1. iron chromium sulfide (Fe2Cr3S8) in R3m, no. 160: PBEsol (remark: doubtful) E_f -0.58 eV/atom
2. LaAlAs2O6 in R-3: HSE06 (remark: doubtful: it includes the strain energy of another functional's geometry) E_f -2.24 eV/atom
3. Mn2Ag2AsS6 in C2/c: r2SCAN (remark: doubtful) cell volume per atom 20.0 Å3/atom
4. Zr-Nb-Rh compound Zr2NbRh2 in Immm, no. 71: HISS bulk modulus B_0 178 GPa
5. C4H16Cl6N2Pt in Immm, no. 71, -1.6% uniaxial strain along [100]: HSE06+D3(BJ) calculated energy gap 3.54 eV
6. Nb2MoS2Se4 in P3m1, no. 156: r²SCAN+rVV10 density of electronic states g(E) within roughly 0.2 eV on either side of the Fermi level 0.574 states/eV per atom
7. C28H18N2O2 in P21/c, no. 14, at 1.5 GPa: MACE-MPA-0+D3(BJ) (machine-learned potential) (remark: without LO-TO splitting) highest Γ-point phonon frequency 3369 cm-1; vs experiment: C28H18N2O2 (P21/c) at ambient pressure: highest zone-centre phonon 3376 cm⁻¹ (powder, infrared absorption in KBr)
8. Ga3NAs2 in I-4m2, no. 119: WC cell volume per atom 18.7 Å3/atom
9. niobium chromium aluminum carbide (Nb3CrAl2C2) in P3m1, no. 156: PBEsol cell volume per atom 13.5 Å3/atom
10. Ba-Ga-Sn compound Ba5Ga5Sn in P-6m2, no. 187, +3.6% biaxial strain in the (0001) plane: PBEsol density of electronic states g(E) within roughly 0.4 eV on either side of the Fermi level 0.431 states/eV per atom, mean in-plane normal stress in the tension-positive convention 1.475 GPa
11. molybdenum indium carbide (Mo2In2C) in P63/mmc, no. 194, +2% biaxial strain in the (0001) plane: LDA density of electronic states g(E) within roughly 0.2 eV on either side of the Fermi level 0.611 states/eV per atom
12. MgZr4Co5 in P4/mmm: LDA (remark: doubtful) net spin moment 0.00 Bohr magnetons per atom
13. Ga7AlTeSe7 in P3m1, no. 156, +0.5% uniaxial strain along [1-100]: r²SCAN+D3(BJ) cell volume per atom 25.3 Å3/atom
14. ZrNiAs in Cmcm, +0.8% biaxial strain in the (001) plane: rev-vdW-DF2 cell volume per atom 16.9 Å3/atom
15. ScCu3AlO6 in R3m: MACE-MPA-0 (machine-learned potential) bulk modulus B_0 158 GPa
16. Co-Pd-In compound CoPd4In in Cmmm, no. 65: PET-OMat-S (machine-learned potential) G_H 44.34 GPa, VRH Young's modulus 120.4 GPa, VRH Poisson's ratio 0.358, longitudinal sound velocity v_l (polycrystalline) 4.320 km/s, polycrystalline shear wave velocity 2.033 km/s, Debye temperature from elastic constants 273.4 K
17. MgCu2SnTe4 in Amm2: PBEsol cell volume per atom 29.3 Å3/atom
18. Ca-Co-Ir-Pb compound Ca4Co3Ir3Pb2 in R-3m, no. 166: LDA density of electronic states g(E) within roughly 0.4 eV on either side of the Fermi level 1.079 states/eV per atom, spin polarization near E_F -36.64 %, max. atomic spin moment m_s 1.323 μB
19. Zr-Pd-Bi compound ZrPd6Bi in P4/mmm, no. 123: LDA (remark: doubtful: it includes the strain energy of another functional's geometry) E_f -0.53 eV/atom
20. SrMgCdSi2 in P42/mmc: LDA E_f -0.34 eV/atom
21. CrGeF4 in C2/c, at 3 GPa: HSE06 (remark: doubtful: two programs disagree under PBEsol) max. atomic spin moment m_s 3.307 μB
22. N3Cl in Cmc21, no. 36, at 4 GPa: r2SCAN hole effective mass m_h* harmonically averaged over directions 5.400 mₑ
23. Co-Ni compound Co3Ni in P-6m2, no. 187, +1% biaxial strain in the (0001) plane, other dimensions held: PBEsol+SOC net spin moment 1.39 Bohr magnetons per atom
24. RbAuC2 in P4/mmm: SOGGA11 (remark: doubtful: it relaxed to a cell whose proportions differ from the given one's by over 8%) c33 273.6 GPa, c44 1.53 GPa, VRH Poisson's ratio 0.289
25. platinum zinc germanide (Pt2ZnGe2) in P-3m1, no. 164: r2SCAN (remark: without LO-TO splitting) highest Γ-point phonon frequency 207 cm-1
26. La-Mg-Sc compound La3Mg4Sc in P4/mmm, no. 123: HSE06 cell volume per atom 29.5 Å3/atom
27. Ni5InAs in P4/mmm: SevenNet-0 (machine-learned potential) c44 47.28 GPa, VRH Poisson's ratio 0.394, longitudinal sound velocity v_l (polycrystalline) 4.902 km/s, polycrystalline shear wave velocity 2.049 km/s, Debye temperature from elastic constants 292.0 K
28. Sc2CoRh3Sn2 in Fmmm: r²SCAN+rVV10 density of electronic states g(E) within roughly 0.2 eV on either side of the Fermi level 0.572 states/eV per atom
29. Ag2P2S7 in C2/m, no. 12: SCAN+rVV10 (remark: doubtful: it includes the strain energy of another functional's geometry) E_f -0.02 eV/atom
30. yttrium niobium selenide (YNbSe4) in I41/a, no. 88, at 4 GPa: PBEsol cell volume per atom 23.7 Å3/atom
31. Hg2Mg6S7Se in P3m1, no. 156, on the lattice of Hg2Cd6S7Se: PBEsol hole effective mass m_h* harmonically averaged over directions 0.456 mₑ
32. C2H10N2OS3W in P21/c, no. 14: rSCAN (remark: doubtful) hole effective mass m_h* harmonically averaged over directions 3.386 mₑ